Simulation summary

At the DFT (r2SCAN) level, rhombohedral In5N4P (R3m, rhombohedral) (+2% [11-20] uniaxial strain) shows a lattice parameter along the a axis of 3.632 angstrom, a unit cell dimension c of 45.32 angstrom, a D_calc of 6.273 g/cc, a mean NN distance of 2.199 angstrom, a shortest N–neighbor distance in the first coordination shell of 2.149 angstrom and a longest center-to-vertex distance in the N coordination polyhedron of 2.222 angstrom.
According to DFT-PBEsol, orthorhombic Rb2Pt3S4 (Fmmm, orthorhombic) (-1% equibiaxial strain in (001)) has a lattice parameter along the a axis of 6.318 angstrom, a cell length b of 10.74 angstrom, a unit cell dimension c of 12.97 angstrom, a D_calc of 6.675 g/cc, a mean NN distance of 2.604 angstrom and a shortest Rb–neighbor distance in the first coordination shell of 3.533 angstrom. Experiment gives Rb2Pt3S4 (Fmmm) a = 6.39, b = 10.84, c = 13.3 Å (diffraction, on the paper's own axes).
According to DFT (r2SCAN), an atomically thin sheet of SnZnSe2 has a lattice parameter along the a axis of 3.996 angstrom, a mean NN distance of 2.554 angstrom, a thickness d from the bottommost to the topmost atom of 4.891 angstrom, a shortest Se–neighbor distance in the first coordination shell of 2.370 angstrom and a longest center-to-vertex distance in the Se coordination polyhedron of 2.737 angstrom.
At the HSE06+D3 level, trigonal Al6Se5S (P3m1, trigonal) shows a lattice parameter along the a axis of 3.703 angstrom, a unit cell dimension c of 24.97 angstrom, a D_calc of 3.297 g/cc, a mean NN distance of 2.417 angstrom, a shortest Se–neighbor distance in the first coordination shell of 2.431 angstrom and a longest center-to-vertex distance in the Se coordination polyhedron of 2.431 angstrom.